Computed values

We ran rVV10 on TiSn2Se6 [C2/m] (-2.4% uniaxial strain along [010]) and found that its average volume per atom is 25.6 Å3/atom.

We ran PET-OMat-S (machine-learned potential) on Hg₃S₂Se [C2/c, #15] and found that its average volume per atom is 30.3 Å3/atom.

When MgZr2C [R-3m] is calculated with HSEsol, the average volume per atom is 18.4 Å3/atom.

When Ti₂CoGa₃ [P4/mmm, #123] is calculated with DFT-PBEsol, the average volume per atom is 13.9 Å3/atom.

We ran r2SCAN+D3(BJ) on Nb4Pt [Fmmm] and found that its average volume per atom is 17.1 Å3/atom.

We ran PET-OMat-S (machine-learned potential) on ordered Mg₀.₆Zn₀.₄Te [I-4m2, #119] and found that its average volume per atom is 32.5 Å3/atom.

When Te4O4SeS3 [Cm] is calculated with HSE06+D3(BJ), the average volume per atom is 18.0 Å3/atom.

We ran rVV10 on Sn₂ZrS₃Te₃ [P3m1, #156] and found that its average volume per atom is 28.0 Å3/atom.

When AlB₂N₃ [I-4m2, #119] is calculated with PBEsol+D3(BJ), the average volume per atom is 7.2 Å3/atom.

Measurements on Zr3Sn (Pm-3n) find a volume of 22.31 Å³/atom (diffraction). When Zr₃Sn [Pm-3m, #221] is calculated with OFR2, the average volume per atom is 21.8 Å3/atom.

We ran DFT (LDA) on BaSiCl6 [Fm-3m] and found that its average volume per atom is 34.1 Å3/atom.

In experiments on CsAu (Pm-3m), the volume is 38.71 Å³/atom (diffraction). When CsAu [Cmcm, #63] is calculated with DFT-PBEsol, the average volume per atom is 37.6 Å3/atom.